DFT results

Within MACE-MPA-0 (machine-learned potential), MnP-type IrSi in Pnma, no. 62 (at 2.5 GPa) is found to have a cell volume per atom of 14.2 Å³ per atom. In experiments on IrSi (Pnma) at ambient pressure, the volume is 13.99 Å³/atom (diffraction).

Within GGA-PBE, ordered Ta0.5Nb0.5C in P-6m2, no. 187 (-1.2% biaxial strain in the (11-20) plane) is found to have a cell volume per atom of 11.4 Å³ per atom.